Simulation summary

crystal	space group	case	functional	remark	result	measured
monoclinic manganese tungsten oxide (MnWO4)	P2/c	(100) in-plane biaxial strain of +1.5%	r²SCAN+rVV10	-	theoretical band gap 1.2 eV	-
AuCu2Pt	F-43m	-	EAM (force field)	-	volume 14 Å³/atom	-
Ba2 H3 N1 Se6	#189	-	r2SCAN meta-GGA	-	formation energy -0.6 eV/atom	-
Mg2 O6 Sn1 Zr1	#123	-	DFT (PBE)	-	lowest optical phonon at the zone centre (negative if imaginary) -297.4 cm⁻¹	-
K1 O6 Sc1 Ti2	#25	-	DFT (PBEsol)	-	density 3.726 g/cm³; mean distance to the nearest neighbour 1.947 Å; lattice constant a 3.417 Å; lattice constant b 7.482 Å; lattice constant c 4.807 Å; mean distance from the Sc site to its 12 nearest neighbours 2.595 Å	-
Li$_{3}$N (lithium nitride)	#191	+1.5% biaxial strain in the (10-10) plane	DFT (PBEsol)	doubtful	mean electronic relative permittivity 6.006	-
As1 Br1 Ta1	-	two-dimensional structure	r2SCAN meta-GGA	-	lowest optical phonon at the zone centre (negative if imaginary) 98.47 cm⁻¹	-
LuNbO4	P21	-	HSE03	-	theoretical band gap 3.9 eV	-
In4AlP5	R3m	on the lattice of In4AlAs5	r2SCAN meta-GGA	-	mean distance to the nearest neighbour 2.577 Å; mean distance from the P site to its 4 nearest neighbours 2.609 Å	-
WSe$_{3}$ (tungsten triselenide)	#130	-	GFN1-xTB (tight binding)	-	theoretical smallest direct gap 0.431 eV	-
α-gallium	-	+2.4% biaxial strain in the (100) plane	DFT (PBE)	without LO-TO splitting	highest zone-center phonon 215 cm-1	unstrained Ga (Cmce): highest zone-centre phonon = 246 cm⁻¹ (Raman scattering)
brookite (titanium dioxide)	-	-	DFT (PBEsol)	doubtful: it includes the strain energy of another functional's geometry	energy relative to the anatase structure 7.58 meV/atom	-